SevenNet-l3i5 (machine-learned potential) run on bismuth aluminum ruthenium oxide (Bi2AlRuO6) (R-3) finished: average volume per atom = 11.9 Å³ per atom
PBE+D3(BJ) run on HfSSe (P3m1), neutral Se interstitial, under +1.5% of biaxial strain in the (0001) plane, 27-atom cell, from the pure elements finished: E_form = 2.06 eV
DFT-PBEsol run on (10-10)-oriented intermetallic Au2CuSn3 surface (P-3m1), thickness t = 3.7 Å finished: electronic DOS in a window of about ±0.2 eV centered on the Fermi energy = 0.518 states/eV per atom
PBE+D3(BJ) run on magnesium zinc selenide (MgZnSe2) (P3m1), (11-20)-oriented surface, thickness t = 8.3 Å (remark: doubtful: it includes the strain energy of another functional's geometry) finished: surface formation energy = 0.55 J/m2
DFT-PBEsol run on NbAsP (C2/m), As_Nb^{0} center, 36-atom cell, chemical potentials of the pure elements finished: E_form = 3.86 eV
r²SCAN+SOC run on Ca2CuO2Br2, S_Br center in a sheet, site fraction 1/8 finished: electronic DOS in a window of about ±0.4 eV centered on the Fermi energy = 0.164 states/eV per atom
DFT-PBE run on scandium gallium oxide (ScGaO3) (C2/m), (100)-oriented surface, thickness t = 18.8 Å finished: ionization energy = 6.49 eV
DFT-HSE06 run on tungsten dinitride (Fd-3m), O_N center, site fraction 1/16 (remark: doubtful: the step to a band edge, which was taken from another method's bands, may not hold here) finished: calculated maximum gap around the Fermi energy = 0.712 eV, calculated E_LUMO − E_HOMO = 0.000 eV
DFT-PBE run on platinum palladium nickel silicide (PtPd3Ni2Si3) (Amm2), (010)-oriented surface, thickness t = 21.2 Å finished: electronic DOS in a window of about ±0.2 eV centered on the Fermi energy = 0.266 states/eV per atom
DFT-r2SCAN run on titanium nickel oxide (Ti3NiO6) (R3), N_O center (site 1 of 2), with 16.7% nitrogen finished: calculated maximum gap around the Fermi energy = 0.412 eV, calculated E_LUMO − E_HOMO = 0.233 eV
DFT-PBE run on petříčekite (copper diselenide) finished: average volume per atom = 20.4 Å³ per atom [experiment: volume 19.43 Å³/atom (diffraction)]
PBE+D3(BJ) run on Nb2Br3Cl5 (P1) finished: ΔHf = -1.29 eV per atom
DFT-r2SCAN run on (100)-oriented indium(I) iodide surface (Cmcm), thickness t = 9.5 Å finished: mean nearest-neighbour distance = 3.192 Å, film thickness (nucleus to nucleus) = 7.553 Å, shortest interatomic distance = 3.123 Å
DFT-PBEsol run on HfTiSi4 (P21/m) finished: electronic DOS in a window of about ±0.4 eV centered on the Fermi energy = 0.265 states/eV per atom
r²SCAN+rVV10 run on hafnium zirconium titanium selenide (HfZrTi2Se8) (P2/m), As_Se center (site 3 of 4), site fraction 1/16 finished: electronic DOS in a window of about ±0.4 eV centered on the Fermi energy = 0.251 states/eV per atom
DFT-r2SCAN run on Al4PSb3 (Pmm2) finished: unit-cell parameter a = 4.240 Å, lattice parameter b = 8.507 Å, cell parameter along the c axis = 5.986 Å, mass density = 3.877 g cm⁻³, mean nearest-neighbour distance = 2.531 Å, mean separation ⟨d⟩ between phosphorus and its 4 closest neighbors = 2.435 Å
DFT-PBEsol run on (11-20)-oriented intermetallic AuCu3 surface (R-3m), thickness t = 8.1 Å (remark: doubtful: the k-mesh, or the interpolation on it, may be too coarse) finished: electronic DOS in a window of about ±0.2 eV centered on the Fermi energy = 0.341 states/eV per atom
MACE-MPA-0 (machine-learned potential) run on greenockite (cadmium sulfide), (11-20)-oriented surface, thickness t = 6.2 Å finished: surface formation energy = 0.34 J/m2
DFT-r2SCAN run on (11-20)-oriented Al2CTe surface (R3m), thickness t = 9.1 Å finished: ionization energy = 4.54 eV
PW91 run on scandium lutetium oxide (ScLuO3), (001)-oriented film, ≈12-Å-thick layer, indices in the ordered crystal's lattice basis finished: ionization energy = 5.95 eV
RPBE run on (100)-oriented titanium monosilicide surface (Cmmm), thickness t = 3.6 Å finished: electronic DOS in a window of about ±0.2 eV centered on the Fermi energy = 1.120 states/eV per atom
DFT-PBEsol run on α-Ta2C (P-3m1), (10-10) surface, 10.7 Å film finished: mean nearest-neighbour distance = 2.145 Å, film thickness (nucleus to nucleus) = 9.378 Å, shortest interatomic distance = 2.091 Å
PET-OMAD-S (machine-learned potential) run on tantalum titanium silicide (TaTi3Si4) (Pmmm), V_Si^{0} center (site 1 of 2), 32-atom cell, chemical potentials of the pure elements finished: E_form = 2.06 eV
DFT-PBE run on tin germanide (Sn4Ge3) (C2/m) (remark: doubtful: it includes the strain energy of another functional's geometry) finished: ΔHf = 0.19 eV per atom
PBE+D3(BJ) run on 4Hb-TaSe2 (P63/mmc), sheet, 1 layer finished: electron work function = 4.63 eV
DFT-PBE run on Ta2CAl (R-3m), (11-20) surface, 7.7 Å film (remark: doubtful: it includes the strain energy of another functional's geometry) finished: surface formation energy = 2.64 J/m2
AM05 run on InGa2SbAs2 (P3m1), (11-20) surface, 6.4 Å film (remark: doubtful: it includes the strain energy of another functional's geometry) finished: surface formation energy = 0.53 J/m2
HSE06+D3(BJ) run on indium monotelluride, nanosheet finished: calculated maximum gap around the Fermi energy = 2.385 eV, calculated E_LUMO − E_HOMO = 2.385 eV
revPBE+D3(BJ) run on H3AlS3 (P2_12_12_1), V_S^{0} center (site 1 of 3), 28-atom cell, chemical potentials of the pure elements finished: E_form = 2.31 eV
DFT-PBEsol run on ZrTiSi2 (Pmn21) finished: average volume per atom = 15.9 Å³ per atom
DFT-r2SCAN run on (110)-oriented cubic sodium bismuthide surface, thickness t = 13.4 Å (remark: doubtful: the gap is so narrow that the bands may be crossed or inverted) finished: calculated smallest direct gap = 0.106 eV [experiment: Na3Bi (6-layer polytype, P63/mmc): band gap 0.07 eV (film, 4 layers, 4.5 K, scanning tunnelling spectroscopy)]
SevenNet-0 (machine-learned potential) run on intermetallic MoNi (P4/mmm) (remark: doubtful: it relaxed to a cell whose proportions differ from the given one's by over 8%; without LO-TO splitting) finished: maximum zone-center phonon frequency (no LO-TO splitting) = 219 cm⁻¹